First-principles data

Ba1 Fe2 Se4 (I4/m, no. 87) by DFT (r2SCAN) (remark: not the ground state; doubtful) => length of lattice vector a 7.890 Å, c lattice constant 5.242 Å, mass per unit volume 5.750 g/cm³, average nearest-neighbor distance 2.408 Å, shortest interatomic distance 2.240 Å; vs experiment: a = 8.015, c = 5.494 Å (295 K, powder X-ray diffraction)
Cu3Au5In (Imm2) by DFT (r2SCAN) => DOS within ~0.4 eV of EF 0.301 states/eV per atom, ΔH_mix relative to Cu8In (I4/mmm) and Au8In (I4/mmm) -22.77 meV per atom
CaZrSi2O7 (C2) by DFT (r2SCAN) => shear modulus (VRH average) 65.67 GPa, E_VRH 171.6 GPa, ν_VRH 0.306, vL (polycrystal) 8.054 km/s, transverse wave speed cT in a polycrystalline solid 4.255 km/s, Debye temperature from elastic constants 610.8 K
H2 Pu1 (Fm-3m, no. 225), tungsten substitutional on plutonium (W_Pu), 1 in 8 by DFT (PBEsol) (remark: not the ground state) => ΔE_sub 2.1 eV
chalcopyrite CdSnAs2 (I-42d), Mg substituting for Cd, 1 in 8 by r²SCAN+rVV10 (remark: doubtful: it includes the strain energy of another functional's geometry) => ΔE_sub -0.9 eV
Ga1 H2 K1 (Cmcm, no. 63), (001) slab, 9.0 Å film by DFT-LDA (remark: doubtful: it includes the strain energy of another functional's geometry) => surface energy per unit area 0.6 J/m^2
Ag1 Ba1 Fe1 Na1 O8 V2 (P3m1, no. 156) by DFT (r2SCAN) => formation enthalpy -2.3 eV per atom
Pt10CdSbSi2 (I4/mmm) by hybrid DFT (HSE06) => formation enthalpy -0.6 eV per atom
B2 Nb1 Ni1 (Pnma, no. 62), (001) slab, 8.1 Å film by DFT (r2SCAN) => electron work function 4.8 eV
Ca1 Ga4 O7 (C2/c, no. 15), vanadium substitutional on gallium (site 2 of 2), 1 in 8 by DFT (r2SCAN) => net spin magnetisation per cell 2 μ_B, maximum spin magnetic moment on a single atom 1.527 μ_B
Au2 Cu1 Sn3 (P312, no. 149), neutral tin self-interstitial (Sn_i), 36-atom cell by DFT (PBEsol) => DOS within ~0.4 eV of EF 0.349 states/eV per atom
Ga1 In2 N4 Sc1 (R3m, no. 160), phosphorus substitutional on nitrogen (P_N) (next to 3 Ga and 3 In), 6.25% P by DFT (r2SCAN) => length of lattice vector a 3.251 Å, c lattice constant 31.44 Å, avg. dopant–NN distance (6 neighbors) 2.423 Å, relative variation of the volume per atom 4.354 %
MgIn2AlSn2 (Ibam) by vdW-DF3-opt1 (remark: doubtful: it includes the strain energy of another functional's geometry) => formation enthalpy 0.0 eV per atom
Au1 C3 V4 (P63/mmc, no. 194) by hybrid DFT (HSE06) => DOS within ~0.4 eV of EF 0.387 states/eV per atom, shear modulus (VRH average) 116.4 GPa, E_VRH 303.1 GPa, elastic constant C11 482.4 GPa, elastic constant C12 180.9 GPa, elastic constant C13 141.0 GPa
Ni3 V1 (P63/mmc, no. 194) by hybrid DFT (HSE06) => DOS within ~0.2 eV of EF 0.506 states/eV per atom
Ta1 Ti1 (P4/nmm, no. 129), (001) slab, 19.3 Å film by MACE-MPA-0 (machine-learned potential) => surface energy per unit area 1.5 J/m^2
Al3 Ni1 Y3 Zn2 (P-62m, no. 189), (10-10) slab, 18.0 Å film by DFT (PBEsol) => surface energy per unit area 1.4 J/m^2
Co2 Ni2 Pt1 (R-3m, no. 166) by DFT-LDA => net spin moment 1.0 μB/atom
AgAlSe2 (P-4m2), Ge substituting for Al, 1 in 8 by hybrid DFT (HSE06) => computed max. energy gap near EF 1.134 eV, computed HOMO-LUMO energy gap ΔEHL 0.000 eV; vs experiment: undoped AgAlSe2 (I-42d): band gap = 2.55 eV
Au3In3Sn2, (110) film, about 10 Å thick ({110} on the underlying tetragonal axes), with Ag for the outermost In by DFT (PBEsol) => DOS within ~0.2 eV of EF 0.338 states/eV per atom
Al1 S2 Sn1 (R-3m, no. 166), (11-20) slab, 8.6 Å film by HISS => electron work function 5.7 eV
MgMoO4 (Cmcm), N substituting for O (3-fold site), 1 in 24 by hybrid DFT (HSE06) => computed max. energy gap near EF 2.612 eV, computed HOMO-LUMO energy gap ΔEHL 2.612 eV, net spin magnetisation per cell 1 μ_B, maximum spin magnetic moment on a single atom 0.651 μ_B; vs experiment: undoped MgMoO4 (C2/m): band gap = 4.97 eV (single crystal, optical absorption edge)
Cd1 Mg3 Se9 Zn5 (P31m, no. 157) by DFT (PBEsol) => effective mass of electrons 0.11 m_e
Hf2PbC MAX phase, silicon substitutional on carbon (Si_C), 1 in 8 by TM (remark: doubtful: it includes the strain energy of another functional's geometry) => ΔE_sub 2.5 eV